NbF4 (I4/mmm): theory against experiment

### Lattice constant c
| source | value | notes |
|---|---|---|
| r2SCAN+rVV10 | 7.793 Å | calculated |
| r2SCAN+D3(BJ) | 7.912 Å | calculated |
| measured | 8.161 Å | tetragonal |

### Density
| source | value | notes |
|---|---|---|
| DFT-r2SCAN | 4.12 g/cm³ | calculated |
| r2SCAN+rVV10 | 4.29 g/cm³ | calculated |
| optB86b-vdW | 4.11 g/cm³ | calculated |
| r2SCAN+D3(BJ) | 4.271 g/cm³ | calculated |
| measured | 4.01 g/cm³ | tetragonal, 298 K |
| measured | 4.13 g/cm³ | tetragonal, X-ray density |

### Lattice constant a
| source | value | notes |
|---|---|---|
| r2SCAN+rVV10 | 4.069 Å | calculated |
| r2SCAN+D3(BJ) | 4.074 Å | calculated |
| measured | 4.081 Å | powder X-ray diffraction |